Calculations on a Fe1 Ni1(112̄0) slab [P6̄m2, #187] (6.2-Å-thick slab) with DFT-PBEsol yield a net spin moment of 1.73 μ_B/atom.
With BLYP, we obtain for Al2 Co1 [P3̄m1, #164] a net spin moment of 0.16 μ_B/atom.
With DFT-PBEsol, we obtain for Nb1 O8 V2 W1 [Imm2, #44] a net spin moment of 0.34 μ_B/atom.
In experiments on Co1 Pd1 (alloy, Fm-3m), the saturation moment per atom is 1.165 μB (magnetic induction). With DFT-PBE, we obtain for Co1 Pd1 [R3̄m, #166] a net spin moment of 1.06 μ_B/atom.
Calculations on the (110) surface of Heusler FeCo2Ge [Fm-3m] (8.0 Å film) with DFT-PBE yield a net spin moment of 1.30 μ_B/atom.
With DFT-PBE, we obtain for ordered Cd₁.₅Zn₀.₅MnO₃ [Cm, #8] a net spin moment of 0.81 μ_B/atom.
With DFT-r2SCAN, we obtain for a (110) thin film of Co (roughly 8 Å in thickness, outermost Co sites occupied by Cu) a net spin moment of 1.19 μ_B/atom.
With optB88-vdW, we obtain for delafossite AgCrO₂ [R3̄m, #166] (remark: not the ground state) a net spin moment of 0.75 μ_B/atom.
With DFT-PBE, we obtain for an Al1 Mn2 Sb1(001) slab [P2₁, #4] (4.9-Å-thick slab) a net spin moment of 1.54 μ_B/atom.
With DFT-r2SCAN, we obtain for MgCr2O4 [Fd-3m] (remark: not the ground state) a net spin moment of 0.86 μ_B/atom.
With rev-vdW-DF2, we obtain for a sheet of CrAsSe4 [P2/m] (1 layer) a net spin moment of 0.33 μ_B/atom.
Calculations on C1 Fe2 Ni1 [Cc, #9] with DFT-PBE yield a net spin moment of 0.88 μ_B/atom.